r2SCAN+rVV10 predicts that ordered TlIn1.5Ga0.5I3 (C2/m) has an average Bader volume per Tl atom of 33.2 Å^3, an average Bader volume per In atom of 32.1 Å^3, an average Bader volume per Ga atom of 25.8 Å^3 and an average Bader volume per I atom of 48.8 Å^3.
DFT-r2SCAN gives ZrSnTe (zirconium tin telluride) (I4/mmm) a heat of formation of -0.69 eV atom⁻¹.
DFT-r2SCAN predicts that Rb3PdF6 (P21/c) has an energy above the ground-state hull of 14 meV per atom, an E_coh per atom of 3.61 eV atom⁻¹ and a volumetric mass density of 4.18 g/cm3.
DFT-r2SCAN gives YNi12B6 (Cmc21) a heat of formation of -0.40 eV atom⁻¹.
DFT-r2SCAN gives Ca3F3Se (R-3) an elastic stiffness constant C11 of 94.2 GPa, an elastic stiffness constant C12 of 32.9 GPa, an elastic stiffness constant C13 of 39.8 GPa, an elastic stiffness constant C33 of 108 GPa, an elastic stiffness constant C44 of 40.1 GPa and an elastic stiffness constant C14 of 0.0 GPa.
DFT-r2SCAN predicts that intermetallic PdPtGa (Pnma) has a plasma frequency ω_p of 4.63 eV, a root-mean-square Fermi velocity of 5.98 ×10⁵ m/s, an electrical resistivity times electron MFP of 14.8 ×10⁻¹⁶ Ω m², a plasma frequency along the direction where it is lowest of 3.02 eV, an ω_p,max of 5.70 eV and a product of resistivity and electron mean free path along the most favourable axis of 11.3 ×10⁻¹⁶ Ω m².
DFT-r2SCAN gives Sc5Pd9Si7 (scandium palladium silicide) (P-6) (remark: metallic, and in good metals electrons carry most of the heat) a bulk/shear modulus ratio of 2.21, a longitudinal sound velocity of 5.93 km/s, a sound velocity v_T (shear mode) of 3.15 km/s, an average sound velocity of 3.52 km/s, a characteristic Debye temperature Θ of 417 K and a minimum lattice thermal conductivity of 1.1 W/m·K.
DFT-r2SCAN gives ordered V2In0.5Al0.5N (P-6m2) a n(Al 3p) per atom summed over filled states of 2.3, an E_F-referenced center of mass of the occupied Al 3p partial DOS of -3.51 eV, a n(N 2p) per atom summed over filled states of 4.1 and an E_F-referenced center of mass of the occupied N 2p partial DOS of -6.33 eV.
DFT-r2SCAN gives intermetallic Ag4Au3Sn2 (C2/m) a PDOS(E_F) of silver 4d orbitals per eV per atom of Ag of 0.054, a PDOS(E_F) of gold 5d orbitals per eV per atom of Au of 0.087, a PDOS(E_F) of tin 5s orbitals per eV per atom of Sn of 0.099 and a PDOS(E_F) of tin 5p orbitals per eV per atom of Sn of 0.54.
DFT-r2SCAN gives intermetallic Pt3Cu2Au (P-3m1) an average Bader volume per Pt atom of 16.5 Å^3, an average Bader volume per Cu atom of 10.8 Å^3 and an average Bader volume per Au atom of 16.0 Å^3.
r2SCAN+rVV10 predicts that KAgTcCl6 (potassium silver technetium chloride) (P-31c) has a cell volume per atom of 27.4 Å³ per atom.
DFT-r2SCAN predicts that α-AlF3 (R-3c) has a shear modulus G of 69.6 GPa, a Young's modulus of 140 GPa, a Poisson's ratio (μ) of 0.00, a volumetric mass density of 3.25 g/cm3, an incompressibility K of 39.6 GPa and a universal anisotropic index of 1.7. When it is measured, the density is 3.1 g/cm³ (trigonal) and the bulk modulus is 53.06 GPa (powder, 295 K, diamond-anvil X-ray diffraction).
DFT-HSE06 gives Rb4Hg2O (rubidium mercury oxide) (C2/m) a calculated band gap of 0.00 eV.
r2SCAN+U+rVV10 shifted to the HSE06 gap gives Tl2WBr6 (thallium tungsten bromide) (I4/m) a refractive index for 589 nm light polarised normal to the c axis of 3.14 and a refractive index n_c at 589 nm of 2.36.
DFT-r2SCAN gives Sr2RhO5 (strontium rhodium oxide) (Pnma) an energy above the ground-state hull of 8 meV per atom, an E_coh per atom of 4.84 eV atom⁻¹ and a volumetric mass density of 5.58 g/cm3.
r2SCAN + spin-orbit coupling gives LiMg2AlS4 (lithium magnesium aluminum sulfide) (Pmn21) a r²SCAN bandgap including SOC of 4.52 eV.